First-principles data

vdW-DF-cx run on ILaOs (P-3m1) finished: volume = 31.3 Å³/atom
r2SCAN+rVV10 run on Li7Na3S5 (Cm) finished: volume = 16.6 Å³/atom
r2SCAN+U run on CrFe2LiO4 (C2) finished: volume = 9.4 Å³/atom
r²SCAN run on GeP2Si (R3m) finished: volume = 22.2 Å³/atom
r²SCAN run on BeCO3 (beryllium carbonate) (P213) finished: volume = 15.5 Å³/atom
r2SCANh run on Cu2MgO4Zr (P2/m) finished: volume = 12.6 Å³/atom
HSE06 run on Hf2O6Se (P21/c) finished: volume = 11.7 Å³/atom
r²SCAN run on Hf2FeIr5B2 (P4/mbm) finished: volume = 13.5 Å³/atom
r2SCAN+rVV10 run on G-phase Ni16Si7Ti6 finished: volume = 11.7 Å³/atom
PBE run on beta-erbium dihydride (Fm-3m) finished: volume = 11.2 Å³/atom; vs measured: volume = 11.20 Å³/atom (diffraction)
r2SCAN+rVV10 run on In2Te3 (P21) finished: volume = 38.0 Å³/atom; vs measured: In2Te3 (F-43m): volume = 35.18 Å³/atom (diffraction)
PBE run on TmYbPt6B2 (P4mm) finished: volume = 15.9 Å³/atom
r²SCAN run on Li9SiSn2 (P-3m1) finished: volume = 16.8 Å³/atom
r2SCAN+rVV10 run on Fr2CsScCl6 (P21/c) finished: volume = 36.0 Å³/atom
PBE0 run on KMg(CO3)(HCO3)·H2O (P1) finished: volume = 10.4 Å³/atom
PBE run on CrVWO6 (P-31c) finished: volume = 10.5 Å³/atom